First-principles data

r2SCAN predicts that orthorhombic CSi7 [Amm2] ((100) in-plane biaxial strain of +2.4%) has a DOS near EF (about ±0.2 eV) of 0.056 states/eV per atom and a mean in-plane stress σ∥ (positive = tensile) of 5.823 GPa.
PBEsol gives GeSb2Se2Te2 [R-3m] a DOS near EF (about ±0.2 eV) of 0.118 states/eV per atom.
In experiments on Fe0.5Ni0.5 (alloy, Fm-3m), the ordered moment is 2.54 μB (single crystal, for Fe, 300 K, disordered, neutron scattering). PBE gives L10 NiFe (P4/mmm before relaxation) a DOS near EF (about ±0.2 eV) of 0.617 states/eV per atom, a mean Fermi velocity ⟨vF⟩ of 4.727 10⁵ m/s, a spin polarization around the Fermi energy of -28.27 % and a largest single-site spin moment (m_max) of 2.561 Bohr magnetons.
optB88-vdW gives Sn2TiTaO6 [Pmm2] a DOS near EF (about ±0.2 eV) of 0.398 states/eV per atom.
PBE predicts that monoclinic RuCo [Cm] (uniaxial strain ∥ [001]: -1.5%) has a DOS near EF (about ±0.2 eV) of 1.249 states/eV per atom, a spin polarization around the Fermi energy of -2.56 % and a largest single-site spin moment (m_max) of 0.813 Bohr magnetons.
Measurements on Ni (Fm-3m) find an ordered moment of 0.62 μB (for Ni, neutron scattering). PBE predicts that hcp nickel [P63/mmc] has a DOS near EF (about ±0.2 eV) of 2.107 states/eV per atom, a spin polarization around the Fermi energy of -83.50 %, a largest single-site spin moment (m_max) of 0.643 Bohr magnetons and an energy relative to fcc of 24.57 meV atom⁻¹.
PBE gives cubic Co3InN [Pm-3m] a DOS near EF (about ±0.2 eV) of 0.581 states/eV per atom, a spin polarization around the Fermi energy of -39.67 % and a largest single-site spin moment (m_max) of 0.965 Bohr magnetons.
LDA predicts that trigonal TaWMoP3 [P3m1] (uniaxial strain ∥ [0001]: +4.5%) (remark: doubtful: the k-mesh, or the interpolation on it, may be too coarse) has a DOS near EF (about ±0.2 eV) of 0.429 states/eV per atom.